Ta<sub>2</sub>VN<sub>3</sub> (P-6)
functional: rSCAN
remark: doubtful
DOS within ~0.4 eV of E<sub>F</sub>: 0.281 states/eV per atom

marcasite-type OsP<sub>2</sub>(010) surface (Pnnm), 5.9 Å film
functional: r2SCAN meta-GGA
specific surface energy: 1.96 J/m^2

Ti2HgC2 (P4mm), neutral C-on-Hg antisite, 40-atom cell
functional: DFT (PBE)
DOS within ~0.4 eV of E<sub>F</sub>: 0.356 states/eV per atom

C49 ZrSi<sub>2</sub>(001) surface, 3.7 Å film
functional: AM05
remark: doubtful: it includes the strain energy of another functional's geometry
specific surface energy: 1.82 J/m^2

Ag<sub>3</sub>In<sub>2</sub>BiO<sub>6</sub> (C2/m)
functional: DFT (PBE)
bulk elastic modulus: 96 GPa

SnMgO<sub>2</sub>, two-dimensional structure
functional: HSE06 hybrid DFT
remark: doubtful
E<sub>vac</sub> − E<sub>VBM</sub>: 6.09 eV

CdHfO<sub>3</sub>(11-20) surface (R3c), 11.0 Å film
functional: DFT (PBE)
remark: doubtful: it includes the strain energy of another functional's geometry
specific surface energy: 1.10 J/m^2

Au, neutral vacancy (V<sub>Au</sub>), 27-atom cell
functional: DFT (PBE)
remark: doubtful: the k-mesh, or the interpolation on it, may be too coarse
DOS within ~0.4 eV of E<sub>F</sub>: 0.358 states/eV per atom

rhombohedral GeSe, two-dimensional structure, 2 layers
functional: HSE06@PBE
calculated minimum direct band gap: 2.085 eV
experimental value: GeSe (Pnma): smallest direct gap 1.52 eV (nanostructure, 4 layers, diffuse reflectance)

CaFe2P2 (I4/mmm), (100) surface, 7.6 Å film
functional: r2SCAN meta-GGA
remark: doubtful
magnetic moment: 0.16 μ_B/atom

RhCuAl<sub>4</sub> (I422), cadmium-for-aluminum substitution (Cd<sub>Al</sub>), 1 in 16
functional: MS2
DOS within ~0.4 eV of E<sub>F</sub>: 0.418 states/eV per atom

BiSbS<sub>3</sub> (Cm), two-dimensional structure, 1 layer
functional: DFT-LDA
calculated E<sub>gap</sub>: 0.66 eV